Simulation summary

[PBEsol] SnSiO4 (space group Pmn21), (100) surface, 4.4 Å film: conduction band minimum below the vacuum level = 6.8 eV
[r2SCAN] MgZn2Te3 (space group Imm2), (100) surface, 4.4 Å film: conduction band minimum below the vacuum level = 2.7 eV
[PBE] (11-20)-oriented wurtzite zinc selenide surface, 4.0 Å thick: conduction band minimum below the vacuum level = 3.3 eV [expt.: ZnSe (F-43m): electron affinity = 4.09 eV (300 K)]
[PBE] alpha-hafnium nitride chloride, 2D slab, layer count 1: conduction band minimum below the vacuum level = 3.9 eV
[r2SCAN] wurtzite CdSe (space group P63mc), (10-10) surface, 15.2 Å film: conduction band minimum below the vacuum level = 4.6 eV [expt.: CdSe (wurtzite, P63mc): electron affinity = 4.95 eV (300 K)]
[LDA] tetradymite-type Bi2Se2Te, 2D slab, layer count 1: conduction band minimum below the vacuum level = 5.1 eV
[LDA] (0001)-oriented NaMo3S3 surface (space group P6_3/m), 8.9 Å thick: conduction band minimum below the vacuum level = 4.6 eV
[PBEsol] boron antimonide, film, in (110) orientation,, around 8 angstroms thick, outermost antimony swapped out for phosphorus: conduction band minimum below the vacuum level = 4.8 eV
[LDA] InGaAlN3 (space group P21), (001) surface, 4.9 Å film: conduction band minimum below the vacuum level = 4.8 eV
[r2SCAN+D4] InGa5Te6 (space group Cm), 2D slab, N = 2 layers: conduction band minimum below the vacuum level = 3.6 eV
[PBEsol] (110)-oriented rock-salt strontium telluride surface, 4.7 Å thick: conduction band minimum below the vacuum level = 2.3 eV [expt.: SrTe (Fm-3m): electron affinity = 2.4 eV (temperature dependence of conductivity and thermionic emission)]
[optB88-vdW] 2H-tin disulfide, 2D slab, layer count 1: conduction band minimum below the vacuum level = 5.8 eV [expt.: SnS2 (P-3m1): electron affinity = 4.16 eV (single crystal, 300 K, slight surface contamination, possible band bending, XPS and IPES)]